Calculated properties

r²SCAN predicts that caesium arsenate (Cm) has a V/N of 24.0 A^3/atom. In experiments on Cs3AsO4 (Pnma), the volume is 23.30 Å³/atom (diffraction). r²SCAN gives YKSiS$_{4}$ (P2$_{1}$) a V/N of 24.8 A^3/atom. PBEsol gives Cu$_{5}$Li$_{9}$Si$_{5}$ (I-4) a V/N of 12.3 A^3/atom. r²SCAN gives KSbS$_{2}$ (C2/c) a V/N of 29.8 A^3/atom. PBEsol gives PaCuCl$_{6}$ (R-3) a V/N of 25.4 A^3/atom. r²SCAN gives MgTm$_{2}$Ge$_{2}$ (P4/mbm) a V/N of 21.3 A^3/atom. PBE gives CePdCdIn (F-43m) a V/N of 22.5 A^3/atom. PBE predicts that GeNbS$_{2}$ (P6$_{3}$/mmc) has a V/N of 19.8 A^3/atom. optB86b-vdW predicts that PtTe (R-3m) has a V/N of 23.2 A^3/atom. Experimentally, it has a volume of 22.65 Å³/atom (diffraction). r²SCAN+rVV10 predicts that MnCd$_{3}$Se$_{4}$ (P3m1) has a V/N of 27.5 A^3/atom. optB86b-vdW gives rubidium stannate (Cmc2$_{1}$) a V/N of 19.1 A^3/atom. r²SCAN predicts that NaSrNi2N2 (Pmmm) has a V/N of 16.0 A^3/atom. r²SCAN gives Na$_{2}$CaC$_{2}$O$_{6}$ (P1) a V/N of 12.0 A^3/atom. Experiment gives Na2CaC2O6 (Pbca) a volume of 12.20 Å³/atom (296 K, diffraction). r²SCAN+rVV10 predicts that CdPd$_{2}$Ca$_{2}$ (Immm) has a V/N of 22.3 A^3/atom. r²SCAN gives PtPd$_{3}$Ba$_{2}$ (R-3m) a V/N of 21.4 A^3/atom. r²SCAN gives Ag$_{3}$Na$_{2}$KP$_{2}$ (R-3m) a V/N of 23.1 A^3/atom.